Computed values

We ran HSE06 on HfZnCu₂S₄ in No. 82 and found that its calculated widest gap near the Fermi level is 2.409 eV and its calculated gap between filled and empty levels is 2.409 eV.
When barite-type BaSeO₄ is calculated with PBE, the lattice constant a is 9.161 Å, the lattice constant b is 5.815 Å, the lattice constant c is 7.496 Å, the density is 4.662 g/cm³, the mean distance to the nearest neighbour is 1.842 Å and the shortest distance between two atoms is 1.656 Å. In the lab, it shows a = 9.034, b = 5.645, c = 7.364 Å (diffraction, on the paper's own axes).
When ordered Sn₀.₇₅Si₀.₂₅ in No. 156 is calculated with PBEsol (remark: doubtful: it includes the strain energy of another functional's geometry), the energy of mixing from Si and Sn in the P63/mmc structure is 110.7 meV/atom.
When the (100) surface of NbAs in I41md (6.9 Å film) is calculated with LDA, the work function is 4.81 eV.
We ran WC on Ta₂TiSi₆ in No. 21 and found that its density of states within about 0.2 eV of the Fermi level is 0.242 states/eV per atom.
We ran PBEsol on Si substituting for Al (site 2 of 3) in MoAl5 in P6322 (1 in 30) and found that its substitution energy is 0.38 eV.
When C on the N site (site 3 of 5) in ordered Ta₀.₂Nb₀.₈N in No. 38 (20% C doping) is calculated with optB86b-vdW, the density of states within about 0.4 eV of the Fermi level is 0.350 states/eV per atom.
When AlIn₅N₄As₂ in No. 8 is calculated with PBE, the energy of formation is -0.01 eV/atom.
When Ni₂Pd₃Co in No. 12 is calculated with EAM (force field), the volume is 13.2 Å³/atom.
When a (010)-oriented γ-AlH₃ surface (slab thickness = 11.0 Å) is calculated with SCAN (remark: doubtful: it includes the strain energy of another functional's geometry), the surface energy is 0.56 J/m2.
When a two-dimensional structure of ordered In₀.₇₅Ga₀.₂₅Se in No. 8 (layer count 1) is calculated with revPBE+D3(BJ) (remark: doubtful: it includes the strain energy of another functional's geometry), the energy of formation is -0.38 eV/atom.
We ran PBEsol on a neutral Ge vacancy (6-fold site) in ordered GeS₀.₅Te₀.₅ in No. 8 (36-atom supercell, elemental reference states) (remark: doubtful: it includes the strain energy of another functional's geometry) and found that its defect formation energy is 0.91 eV.
We ran WC on Ti2InN in P63/mmc and found that its density of states within about 0.4 eV of the Fermi level is 0.521 states/eV per atom.
When a neutral Nb vacancy in BaSrNb2O6 in P4/mmm (30-atom cell) is calculated with PBEsol, the density of states within about 0.4 eV of the Fermi level is 0.107 states/eV per atom.
When the (10-10) surface of wurtzite GaSb in P63mc (14.9 Å film) is calculated with HSE06, the electron affinity is 3.77 eV. Experiment gives GaSb (zinc blende, F-43m) an electron affinity of 4.06 eV.
When CoNiGeSi in P21/m is calculated with r2SCAN, the energy of formation is -0.31 eV/atom.
We ran PBE on CdNiSb₄ in No. 14 and found that its shortest distance between two atoms is 2.537 Å.
When a neutral Al vacancy in wurtzite AlAs (calculated in a cell of 36 atoms) is calculated with PBEsol (remark: doubtful), the net spin moment of the cell is 0.245 μB and the largest spin moment on one atom is 0.031 μB.
We ran PBE on a (112̄0)-oriented CuLiHBr surface in No. 160 (slab thickness = 7.5 Å) and found that its surface energy is 0.09 J/m2.
When a (0001)-oriented Cd₃Sc surface in No. 194 (slab thickness = 7.4 Å) is calculated with optB88-vdW (remark: doubtful), the density of states within about 0.2 eV of the Fermi level is 0.630 states/eV per atom.
We ran PBEsol on Bi on the S site in hexagonal CdS (1-in-18 replacement) and found that its calculated widest gap near the Fermi level is 0.226 eV and its calculated gap between filled and empty levels is 0.000 eV. Experimentally, undoped CdS (P63mc) has a band gap of 2.5 eV (298 K).
When a sheet of β-GaSe in P63/mmc (1 layer) is calculated with PBE+D3(BJ), the calculated band gap is 2.05 eV. Measurements on GaSe (P63/mmc) find a band gap of 2.3 eV (film, 3 layers, 77 K, scanning tunnelling spectroscopy).
We ran r2SCAN on a neutral native Se interstitial in Al₂Se₃ in No. 146 (Al-rich limit, 30-atom supercell) and found that its defect formation energy is 2.93 eV.
We ran PBEsol on MgCd2ZnS4 in I-4 and found that its hole mass (harmonic mean over directions) is 0.401 m_e.
We ran LDA on P on the O site in rutile IrO₂ (1-in-16 replacement) and found that its density of states within about 0.4 eV of the Fermi level is 0.472 states/eV per atom.
We ran PBE+D3(BJ) on the (11-20) surface of Al5P3As2 in R3m (5.9 Å film) (remark: doubtful: it includes the strain energy of another functional's geometry) and found that its surface energy is 1.09 J/m2.
We ran r2SCAN on V₄ON₃ in No. 221 and found that its longitudinal speed of sound in a polycrystal is 8.816 km/s, its transverse speed of sound in a polycrystal is 4.460 km/s and its elastic Debye temperature is 723.6 K.
We ran PBE on a (101̄0)-oriented LuF₃ surface in No. 164 (slab thickness = 10.1 Å) and found that its surface energy is 0.35 J/m2.
We ran PBEsol on a (001)-oriented Al₁₂W surface in No. 204 (slab thickness = 11.3 Å) and found that its mean distance to the nearest neighbour is 2.692 Å, its distance between the film's outermost nuclei is 10.04 Å and its shortest distance between two atoms is 2.624 Å.
We ran LDA on the (10-10) surface of Mo3CrN4 in P-3m1 (7.4 Å film) (remark: doubtful) and found that its work function is 5.24 eV.
We ran r²SCAN+D3(BJ) on a two-dimensional structure of β-InSe in No. 194 (2 monolayers) and found that its ionization energy is 5.94 eV.
We ran revTPSS on a sheet of WMoTe4 in Pmma (3 layers) and found that its electron affinity is 3.88 eV.